Q: What does HSE06@PBE give for the (10-10) surface of wurtzite MgS [P63mc] (10.5 Å film)?
A: The computed lowest direct band-gap energy E$_{dir}$ is 4.297 eV.

Task: estimate the LAK result for the (11-20) surface of RbAsF6 [R-3] (3.8 Å film).
Answer: computed lowest direct band-gap energy E$_{dir}$ 6.962 eV

Task: estimate the DFT-HSE06 result for the (111) cubic SrF$_2$ surface [Fm$\bar{3}$m, no. 225] (13.3-Å-thick slab).
Answer: computed lowest direct band-gap energy E$_{dir}$ 8.314 eV

Q: What does PBE0@PBE give for a free-standing 2D crystal of BiSbTe$_3$ [C2/m, no. 12] (2L)?
A: The computed lowest direct band-gap energy E$_{dir}$ is 1.204 eV.

Task: estimate the PBE+D3 result for the (100) InGa$_2$Al$_2$P$_5$ surface [Imm2, no. 44] (7.8-Å-thick slab).
Answer: computed lowest direct band-gap energy E$_{dir}$ 1.657 eV

Task: estimate the DFT-HSE06 result for the (101) surface of MgTaNbO6 [P-421m] (8.4 Å film).
Answer: computed lowest direct band-gap energy E$_{dir}$ 4.278 eV

Q: What does DFT (LDA) give for the (0001) surface of β-Ge3N4 [P63/m] (6.2 Å film)?
A: The computed lowest direct band-gap energy E$_{dir}$ is 1.202 eV.

Q: What does DFT-PBE give for a (110) film of KF (about 11 Å thick, with Ag for the outermost K)?
A: The computed lowest direct band-gap energy E$_{dir}$ is 2.465 eV.

Q: What does HSE06@PBE give for a free-standing 2D crystal of 1T-SnS$_2$ (2L)?
A: The computed lowest direct band-gap energy E$_{dir}$ is 2.547 eV.
In experiments on bulk SnS2 (CdI2 type (C6), P-3m1), the smallest direct gap is 2.88 eV (direct transition, optical absorption).

Task: estimate the HSE06@PBE result for the (110) surface of AlTaO4 [C2/m] (7.2 Å film).
Answer: computed lowest direct band-gap energy E$_{dir}$ 5.923 eV

Q: What does PBE0@PBE give for a (11$\bar{2}$0)-oriented surface of α-alane (AlH$_3$) (4.5-Å-thick slab)?
A: The computed lowest direct band-gap energy E$_{dir}$ is 4.897 eV.
In the lab, bulk AlH3 (R-3c) shows an optical gap of 3.72 eV (powder, UV-vis diffuse reflectance absorption edge).

Task: estimate the DFT-PBEsol result for BAlNP [R3m, no. 160].
Answer: computed lowest direct band-gap energy E$_{dir}$ 1.560 eV

Task: estimate the HSE06@PBE result for a (010) slab of BaSnS$_2$ (~12 Å thick, outermost Ba replaced by Sr).
Answer: computed lowest direct band-gap energy E$_{dir}$ 2.432 eV

Q: What does DFT (LDA) give for Zr$_2$N$_2$ClBr [R3m, no. 160]?
A: The computed lowest direct band-gap energy E$_{dir}$ is 2.018 eV.

Q: What does DFT (LDA) give for a free-standing 2D crystal of Janus SnSSe (4L)?
A: The computed lowest direct band-gap energy E$_{dir}$ is 0.789 eV.

Task: estimate the HSEsol result for chalcopyrite MgSiAs$_2$.
Answer: computed lowest direct band-gap energy E$_{dir}$ 1.770 eV
When it is measured, the band gap is 1.83 eV.

Task: estimate the LAK result for the (11-20) surface of MgZnSe2 [R3m] (8.3 Å film).
Answer: computed lowest direct band-gap energy E$_{dir}$ 2.979 eV

Task: estimate the DFT-PBE result for Sc2AlN3 [Immm].
Answer: computed lowest direct band-gap energy E$_{dir}$ 1.624 eV

Task: estimate the HSE06@PBE result for GaAlO$_3$ [R3c, no. 161].
Answer: computed lowest direct band-gap energy E$_{dir}$ 5.383 eV
Measurements on GaAlO3 (alloy, R-3c) find a band gap of 6.45 eV (film, XPS energy-loss onset).

Task: estimate the SCAN result for the (0001) Li$_3$Bi surface [P6$_3$/mmc, no. 194] (8.5-Å-thick slab).
Answer: computed lowest direct band-gap energy E$_{dir}$ 1.183 eV

Q: What does PBEsol+D3(BJ) give for MgZn$_2$S$_2$Se [P3m1, no. 156]?
A: The computed lowest direct band-gap energy E$_{dir}$ is 1.722 eV.

Q: What does rev-vdW-DF2 give for the (10$\bar{1}$0) Sc$_2$GaN$_3$ surface [P$\bar{3}$m1, no. 164] (10.8-Å-thick slab)?
A: The computed lowest direct band-gap energy E$_{dir}$ is 1.278 eV.

Task: estimate the PBEsol+D3(BJ) result for the (110) surface of cubic KBH4 [F-43m] (9.4 Å film).
Answer: computed lowest direct band-gap energy E$_{dir}$ 5.341 eV

Task: estimate the rev-vdW-DF2 result for a free-standing 2D crystal of Mo$_2$S$_3$Te [Cm, no. 8] (1L).
Answer: computed lowest direct band-gap energy E$_{dir}$ 1.497 eV